DFT results

Task: estimate the r²SCAN result for NbBiBa2O6 [Amm2].
Answer: mean atomic volume 16.9 Å³ per atom

Task: estimate the PET-MAD-S 1.6 (machine-learned potential) result for Cd2HgZn2S5 [Cm] (-0.5% uniaxial strain along [010]).
Answer: mean atomic volume 22.9 Å³ per atom

Experiment gives Ga7Te10 (R32) at ambient pressure a volume of 31.10 Å³/atom (diffraction).
Task: estimate the r²SCAN result for Ga7Te10 [R32] (at 8 GPa).
Answer: mean atomic volume 26.7 Å³ per atom

In the lab, Ti (P63/mmc) shows a volume of 17.66 Å³/atom (diffraction).
Q: What does EAM (force field) give for omega-phase Ti?
A: The mean atomic volume is 17.5 Å³ per atom.

Task: estimate the PBEsol result for Nb5B6 [Cmmm].
Answer: mean atomic volume 10.6 Å³ per atom

Task: estimate the PBE result for GaAl2As3 [P3m1] (+2.4% biaxial strain in the (0001) plane).
Answer: mean atomic volume 24.5 Å³ per atom

Task: estimate the SevenNet-l3i5 (machine-learned potential) result for ordered InP0.4As0.6 [R3m].
Answer: mean atomic volume 28.4 Å³ per atom

Q: What does r²SCAN give for WTaZrSi6 [P2]?
A: The mean atomic volume is 14.7 Å³ per atom.

Q: What does PBEsol give for AlGa2As3 [P3m1]?
A: The mean atomic volume is 22.7 Å³ per atom.

Measurements on Pd (Fm-3m) find a volume of 14.75 Å³/atom (diffraction).
Q: What does PBEsol give for hcp Pd [P63/mmc]?
A: The mean atomic volume is 14.6 Å³ per atom.

Q: What does LDA give for TiOF2 [P4/mmm] (at 6 GPa)?
A: The mean atomic volume is 13.1 Å³ per atom.

When unstrained ZrBaO3 (Pm-3m) is measured, the volume is 14.73 Å³/atom (diffraction).
Q: What does rigid-ion Morse (force field) give for cubic ZrBaO3 (-2.4% uniaxial strain along [110])?
A: The mean atomic volume is 14.6 Å³ per atom.

Experimentally, Ag (P63/mmc) has a volume of 17.81 Å³/atom (diffraction).
Q: What does GFN1-xTB (tight binding) give for hcp Ag [P63/mmc]?
A: The mean atomic volume is 18.9 Å³ per atom.

Task: estimate the PBE+U result for Ru2Gd2O7 [I41/amd].
Answer: mean atomic volume 12.4 Å³ per atom

Q: What does Stillinger-Weber (force field) give for CdZnTe2 [P3m1]?
A: The mean atomic volume is 31.0 Å³ per atom.

Q: What does SevenNet-0 (machine-learned potential) give for ordered Ge0.3Si0.7 [Imm2]?
A: The mean atomic volume is 21.3 Å³ per atom.